DFT results

crystal; symmetry; system; experiment; method; result
CdI2-type tin diselenide; -; -; formation enthalpy = -124.7 kJ/mol (298 K); LDA; energy of formation -0.37 eV/atom
In2SbBi; R3m; -; -; MACE-MPA-0 (machine-learned potential); volume 37.7 Å³/atom
ordered Sn0.5Ge0.5P; I-42d; -; -; PBEsol; "density 4.878 g/cm³; mean distance to the nearest neighbour 2.446 Å; lattice constant a 6.612 Å; lattice constant c 7.890 Å; mean distance from the P site to its 2 nearest neighbours 2.344 Å"
W4BS; I-4m2; -; -; PET-MAD-S 1.6 (machine-learned potential); volume 14.1 Å³/atom
rutile germanium dioxide; P42/mnm; (001)-plane biaxial strain: +2.4%; unstrained GeO2 (P42/mnm): volume = 9.23 Å³/atom (diffraction); MACE-MPA-0 (machine-learned potential); volume 10.1 Å³/atom
Mo2SeTe3; P3m1; -1.5% biaxial strain in the (0001) plane; -; HSE06@PBE; computed band gap 0.92 eV
cubic perovskite strontium cobaltite; -; -; density = 5.605 g/cm³ (perovskite, from unit-cell volume), a = 3.836 Å (cubic perovskite); PBEsol; "density 6.007 g/cm³; mean distance to the nearest neighbour 2.044 Å; lattice constant a 3.775 Å; mean distance from the Sr site to its 12 nearest neighbours 2.669 Å"
NiCoFe2; P4/mmm; -; -; rSCAN; "density of states within about 0.2 eV of the Fermi level 0.990 states/eV per atom; spin polarisation near the Fermi level -72.51 %; largest spin moment on one atom 3.040 μB"
GaBiSe2Te; R3m; -; -; PET-OMAD-S+D3(BJ) (machine-learned potential); "elastic constant C11 60.13 GPa; elastic constant C12 56.74 GPa; elastic constant C13 36.93 GPa; elastic constant C33 67.65 GPa; elastic constant C44 -3.98 GPa"
BiAgLi2; Fm-3m; -; -; LDA; energy of formation -0.38 eV/atom
CuAlCr4S8; F-43m; at 12 GPa; -; PBE; volume 15.9 Å³/atom
Mg4As2O9; P-3c1; (0001)-plane biaxial strain: -3.6%; -; PBE; "lattice constant a 4.885 Å; lattice constant c 13.95 Å; density 4.505 g/cm³; mean distance to the nearest neighbour 1.874 Å; shortest distance from Mg to its first shell of neighbours 1.979 Å; longest distance from Mg to its first shell of neighbours 2.176 Å"